Simulation summary

[DFT (r2SCAN)] tetragonal RhPd2In3 (P4/mmm, #123): small-sphere absorption in water over the 400–700 nm range = 26 μm²/μm³, small-sphere absorption in water over the 700–1350 nm range = 6.4 μm²/μm³
[r2SCAN+rVV10] C30H38N6O2 (P-1): V_zz(O) = 17.2 ×10²¹ V/m², (V_xx − V_yy)/V_zz at the O site = 0.57, abs(C_Q) for O = 10.7 MHz, frequency of the uppermost O NQR line = 3.03 MHz
[DFT (r2SCAN)] rhombohedral Ag3Ti3S8 (R-3m, #166): Ag 4d electron count per atom (filled states) = 9.7, Ag 4d-band center vs. E_F (occupied states) = -3.91 eV, Ti 3d electron count per atom (filled states) = 2.6, Ti 3d-band center vs. E_F (occupied states) = -3.23 eV, S 3p electron count per atom (filled states) = 4.7, S 3p-band center vs. E_F (occupied states) = -3.30 eV
[r2SCAN+rVV10] triclinic C17H14Cu2I2NP (P-1, #2): splitting of the top two valence bands = 0.02 eV
[r2SCAN+rVV10] triclinic C8H6F3NO (P-1, #2): mean atomic volume = 9.5 A^3/atom [measured: volume 10.30 Å³/atom (150 K, diffraction)]
[DFT (r2SCAN)] triclinic Rb2Se3O7 (P-1, #2): splitting of the top two valence bands = 0.01 eV
[DFT (r2SCAN)] tetragonal CaTiTaIr2 (I-4m2, #119), Mössbauer hyperfine parameters of 193Ir: chemical isomer shift of Ir relative to iridium metal = 2.91 mm/s
[r2SCAN+U] monoclinic Fe5O2F8 (P21/c, #14): mean Bader basin volume V_Bader of Fe = 9.0 Å^3, mean Bader basin volume V_Bader of O = 14.3 Å^3, mean Bader basin volume V_Bader of F = 12.8 Å^3